Computed values

Within r2SCAN+U, Cu2MgSiS4 (space group Pmn21) is found to have a shear modulus of 31 GPa and a Young's modulus E of 81 GPa.
Li3NiFe4O8 (space group P1, #1) was studied in r2SCAN+U, where its shear modulus equals 91 GPa and its Young's modulus E equals 228 GPa.
Pu2Ga3Al (space group P63/mmc, #194) was studied in r2SCAN meta-GGA, where its shear modulus equals 52 GPa and its Young's modulus E equals 129 GPa.
L12 Ti3Al (space group Pm-3m) was studied in r2SCAN meta-GGA, where its shear modulus equals 67 GPa and its Young's modulus E equals 168 GPa. In the lab, Ti3Al (P63/mmc) shows a shear modulus of 59 GPa and a Young's modulus of 144.7 GPa.
MnCoCuGe2 (space group Pmma, #51) was studied in r2SCAN meta-GGA, where its shear modulus equals 73 GPa and its Young's modulus E equals 186 GPa.
Within r2SCAN+rVV10, Sb2SeCl (space group R-3m, #166) is found to have a shear modulus of 14 GPa and a Young's modulus E of 35 GPa.
TmMoO4F (space group P21/c, #14) was studied in r2SCAN+rVV10, where its shear modulus equals 46 GPa and its Young's modulus E equals 120 GPa.
Within r2SCAN meta-GGA, YFe4Al8 (space group I4/mmm, #139) is found to have a shear modulus of 89 GPa and a Young's modulus E of 213 GPa.
Within r2SCAN meta-GGA, Hf4N3 (space group I4/mmm, #139) is found to have a shear modulus of 102 GPa and a Young's modulus E of 268 GPa.
Within r2SCAN+rVV10, K3SbO4 (space group P2/c, #13) is found to have a shear modulus of 24 GPa and a Young's modulus E of 64 GPa.
Within r2SCAN meta-GGA, Fe5Si (space group P-3m1, #164) is found to have a shear modulus of 50 GPa and a Young's modulus E of 138 GPa.
RbNa3Hg4 (space group Pmma) was studied in r2SCAN meta-GGA, where its shear modulus equals 7 GPa and its Young's modulus E equals 17 GPa.
CdNi2F6 (space group P-31m) was studied in r2SCAN+U, where its shear modulus equals 34 GPa and its Young's modulus E equals 91 GPa.
Within r2SCAN+U, CaCu6O8 (space group Fm-3m) is found to have a shear modulus of 45 GPa and a Young's modulus E of 121 GPa.
CuMgVO4 (space group Cmcm, #63) was studied in r2SCAN+U, where its shear modulus equals 54 GPa and its Young's modulus E equals 143 GPa.
Within r2SCAN meta-GGA, Sr3Co(CN)3 (space group P63/m, #176) is found to have a shear modulus of 28 GPa and a Young's modulus E of 73 GPa.
MgNbPd6 (space group Fm-3m, #225) was studied in r2SCAN meta-GGA, where its shear modulus equals 83 GPa and its Young's modulus E equals 217 GPa.
HfPd (space group Cmcm) was studied in r2SCAN meta-GGA, where its shear modulus equals 34 GPa and its Young's modulus E equals 96 GPa.
Within r2SCAN meta-GGA, NbRuB (space group Pmma, #51) is found to have a shear modulus of 146 GPa and a Young's modulus E of 375 GPa.
Within r2SCAN+rVV10, Mg4Te3S (space group Pmm2, #25) is found to have a shear modulus of 15 GPa and a Young's modulus E of 40 GPa.
Within r2SCAN meta-GGA, Sc6CAs2 (space group P21/c) is found to have a shear modulus of 52 GPa and a Young's modulus E of 130 GPa.
In4SbP3 (space group P-43m, #215) was studied in r2SCAN+rVV10, where its shear modulus equals 30 GPa and its Young's modulus E equals 77 GPa.
La2MnTiO6 (space group P21/c, #14) was studied in r2SCAN+U, where its shear modulus equals 72 GPa and its Young's modulus E equals 188 GPa.
Within r2SCAN meta-GGA, Ti4C3 (space group C2/m, #12) is found to have a shear modulus of 134 GPa and a Young's modulus E of 328 GPa.
Within r2SCAN meta-GGA, VCu (space group P4/nmm, #129) is found to have a shear modulus of 70 GPa and a Young's modulus E of 185 GPa.
Within r2SCAN meta-GGA, hcp titanium is found to have a shear modulus of 54 GPa and a Young's modulus E of 140 GPa. In experiments on it, the shear modulus is 44 GPa (hexagonal) and the Young's modulus is 115.7 GPa (isotropic).
Within r2SCAN+rVV10, ZnIn2TeSe3 (space group P2/m, #10) is found to have a shear modulus of 17 GPa and a Young's modulus E of 43 GPa.
manganese tungstate (space group P2/c, #13) was studied in r2SCAN+U, where its shear modulus equals 54.6 GPa and its Young's modulus E equals 145 GPa.
Nb5Te4 (space group I4/m, #87) was studied in r2SCAN meta-GGA, where its shear modulus equals 42 GPa and its Young's modulus E equals 107 GPa.
Within r2SCAN meta-GGA, rock-salt zirconium nitride is found to have a shear modulus of 156.7 GPa and a Young's modulus E of 392 GPa. As measured, ZrN (Fm-3m) has a shear modulus of 160 GPa and a Young's modulus of 510 GPa (fcc).
CuInSiTe4 (space group I-4, #82) was studied in r2SCAN+rVV10, where its shear modulus equals 18 GPa and its Young's modulus E equals 46 GPa.
Within r2SCAN meta-GGA, Hf2NiGa3 (space group R-3m, #166) is found to have a shear modulus of 92 GPa and a Young's modulus E of 227 GPa.